Calculated properties

At the TASK level, Ca1 F6 Na1 Sc1 [P3, trigonal] shows a calculated direct band gap of 7.750 eV.
At the RS-DDH level, fluorite ThO2 shows a calculated direct band gap of 6.687 eV. In experiments on it, the band gap is 5.4 eV (fluorite (cubic), single crystal, spectroscopic ellipsometry).
At the HSE06 level, Mg2 O1 S3 [P2_1, monoclinic] shows a calculated direct band gap of 3.056 eV.
At the HSE06 level, Hg1 K2 Te1 [Fm-3m, cubic] shows a calculated direct band gap of 2.359 eV.